DFT results

According to HSE06, triclinic Li6Zr4S11 [P-1] has a calculated direct gap Eg^dir of 2.17 eV.
At the HSE06 level, LaAcAl2O6 [P4/mmm] shows a calculated direct gap Eg^dir of 5.26 eV and a calculated Eg (with SOC) of 5.14 eV.
At the HSE06 level, rhombohedral LiNbMoO6 [R3] shows a calculated direct gap Eg^dir of 4.15 eV.
At the HSE06 level, orthorhombic CsNbO2F2 [Amm2] shows a calculated direct gap Eg^dir of 5.18 eV.
At the HSE06 level, α-PbO2-type zinc fluoride shows a calculated direct gap Eg^dir of 6.28 eV. In experiments on ZnF2 (P42/mnm), the band gap is 7.0 eV.
At the HSE06 level, orthorhombic sodium monouranate (Na2UO4) [Cmmm] shows a calculated direct gap Eg^dir of 4.02 eV.
According to HSE06, RuP2S2 [Cmce] has a calculated direct gap Eg^dir of 1.35 eV.
According to HSE06, orthorhombic ZrSnTe4 [Cmc2_1] has a calculated direct gap Eg^dir of 0.70 eV.
At the HSE06 level, BaSrCaMoO6 [F-43m] shows a calculated direct gap Eg^dir of 3.58 eV, a density of 5.30 g/cm^3 and a ΔE vs. competing phases of 37 meV per atom.
According to HSE06, trigonal K2NaH3 [P-3m1] has a calculated direct gap Eg^dir of 4.61 eV.
At the r²SCAN level, orthorhombic Cs2MgBr4 [Pnma] shows a calculated direct gap Eg^dir of 4.95 eV.
According to HSE06, tetragonal RbHgGeF6 [I4/mmm] has a calculated direct gap Eg^dir of 5.07 eV and a density of 2.32 g/cm^3.
At the HSE06 level, Na2ZnCl4 [Pnma] shows a calculated direct gap Eg^dir of 6.18 eV.
At the HSE06 level, Zn2Mo3O8 [P213] shows a calculated direct gap Eg^dir of 2.30 eV. In the lab, Zn2Mo3O8 (P63mc) shows a smallest direct gap of 1.9 eV (single crystal, photoelectrochemical photocurrent spectrum).
According to HSE06, RhAsO [Pca21] has a calculated direct gap Eg^dir of 2.51 eV.
According to r²SCAN, monoclinic hafnium titanate (HfTiO4) [P2/c] has a calculated direct gap Eg^dir of 3.68 eV.
According to HSE06, tetragonal K2MgSnTe4 [I-42m] has a calculated direct gap Eg^dir of 1.78 eV and a calculated Eg (with SOC) of 1.48 eV.
At the r²SCAN level, orthorhombic AuBiAs6P8 [Pnma] shows a calculated direct gap Eg^dir of 1.41 eV.
According to HSE06, monoclinic WB2O6 [C2/c] has a calculated direct gap Eg^dir of 4.07 eV and a calculated Eg (with SOC) of 3.83 eV.
According to PBE0, Li2GeO3 [Cmc21] has a calculated direct gap Eg^dir of 6.51 eV and a density of 3.51 g/cm^3. Experiment gives it an optical gap of 6.0 eV and a density of 3.53 g/cm³ (294 K).
At the HSE06 level, tetragonal NaZnAs [P4/nmm] shows a calculated direct gap Eg^dir of 1.22 eV.
At the HSE06 level, trigonal HfAsI [P3m1] shows a calculated direct gap Eg^dir of 2.64 eV.
At the HSE06 level, orthorhombic NaPb2SbS4 [Fmm2] shows a calculated direct gap Eg^dir of 1.14 eV.
According to HSE06, ZrO2 [Pbcm] has a calculated direct gap Eg^dir of 5.51 eV. Experimentally, ZrO2 (monoclinic, P21/c) has a smallest direct gap of 5.3 eV (electron energy loss spectroscopy).